Simulation summary

At the LDA level, wurtzite GaP (P6₃mc, No. 186) shows a volume per atom of 19.6 Å³/atom. Measurements on GaP (F-43m) find a volume of 20.24 Å³/atom (diffraction).
At the rev-vdW-DF2 level, a sheet of SnGeSe2 (Pmc21) (1 layer) shows a calculated VBM–CBM gap of 1.04 eV.
According to PBE, Sc3InAlN5 (Imm2) has a volume per atom of 11.3 Å³/atom.
According to PBEsol, a neutral H interstitial in MgSiAs2O8 (Amm2) (24-atom cell) has a net magnetic moment of the simulation cell (spin only) of 0.993 Bohr magnetons and a largest single-site spin moment (m_max) of 0.176 Bohr magnetons.
According to PBE, a neutral P vacancy (V_{P}) (site 2 of 3) in Li₃AgBe₄P₄ (I4mm, No. 107) (24-atom cell, from the pure elements) has a defect formation energy of 3.31 eV.
According to LDA, a free-standing 2D crystal of SbAsP₂ (P1, No. 1) (1 layer) has a calculated VBM–CBM gap of 0.47 eV.
According to AM05, HfTiN (Cmmm, No. 65) has a density of states N(E) averaged over approximately EF ± 0.2 eV of 0.453 states/eV per atom.
At the PBEsol level, the (0001) surface plane of hcp Pd (6.8 Å film) shows an electron work function of 5.46 eV. As measured, Pd (Fm-3m) has a work function of 5.22 eV (polycrystal, photoelectric effect).
According to r²SCAN, neutral Cu in an interstitial position (Cuᵢ) in Si₇C (P4̄3m, No. 215) (32-atom cell) has a density of states N(E) averaged over approximately EF ± 0.4 eV of 0.126 states/eV per atom.
According to PBE+D3(BJ), ordered W₀.₅Mo₀.₅Te₂ (Pm, No. 6) has a mean spacing of neighbouring layers of 6.695 Å.
According to PBEsol, LiCrPBr (P3m1, No. 156) (remark: without LO-TO splitting) has a top zone-centre optical mode of 362 cm^-1.
According to PBEsol, the (110) surface plane of zinc-blende HgTe (7.0 Å film) has an ionisation energy of 4.88 eV. Measurements on HgTe (F-43m) find an ionisation energy of 5.5 eV (photoelectric threshold).
At the PBE level, Sn₃Si₂GeC₆ (Cm, No. 8) shows an average bond length from Si to its 4 closest atoms of 1.965 Å and an average bond length from Ge to its 4 closest atoms of 2.077 Å.
At the MACE-MPA-0 (machine-learned potential) level, a neutral S vacancy in Pb5S2Se3 (C2/m) (30-atom cell, from the pure elements) shows a defect formation energy of 1.87 eV.
At the PET-OMat-S (machine-learned potential) level, the (100) surface of HfTiB2 (Pmn21) (9.4 Å film) shows a surface energy γ of 2.82 J m⁻².
At the PBEsol level, the (010) surface plane of NbWMo (Fmm2, No. 42) (4.5 Å film) shows a surface energy γ of 3.00 J m⁻².
At the PBE level, B incorporated on the C sublattice (B_{C}) in Nb₂CAs MAX phase (P6₃/mmc, No. 194) (12.5% B) shows a density of states N(E) averaged over approximately EF ± 0.4 eV of 0.334 states/eV per atom.
At the PBEsol level, the (010) surface of Hf2TiC3 (Immm) (4.5 Å film) (remark: doubtful) shows an electron work function of 3.30 eV.
According to PBE, MoSeS (Pm, No. 6) (remark: doubtful: it includes the strain energy of another functional's geometry) has an E_mix (ref. MoS₂ and MoSe₂, both R3m) of -2.382 meV per atom.
According to PW91, the (110) surface plane of FeCoNi₂ (Pmmm, No. 47) (6.0 Å film) has a density of states N(E) averaged over approximately EF ± 0.2 eV of 0.947 states/eV per atom, a DOS spin polarization near EF of -72.70 % and a largest single-site spin moment (m_max) of 2.933 Bohr magnetons.
At the PBEsol level, ordered Mg₀.₂Zn₀.₈O (Cm, No. 8) shows an effective mass of electrons of 0.18 m0.
According to PET-OMAD-S (machine-learned potential), TiNbSi4 (F222) has a Hill-averaged shear modulus GH of 111.8 GPa and a Hill-averaged Young's modulus of 268.2 GPa.
At the MACE-MPA-0+D3(BJ) (machine-learned potential) level, Sn₃S₂Se₄ (Cm, No. 8) shows a B0 of 30 GPa.
According to PBEsol, Ta₃AlSi₂C₅ (Cm, No. 8) has an average bond length from Si to its 3 closest atoms of 1.911 Å and an average bond length from Al to its 3 closest atoms of 1.973 Å.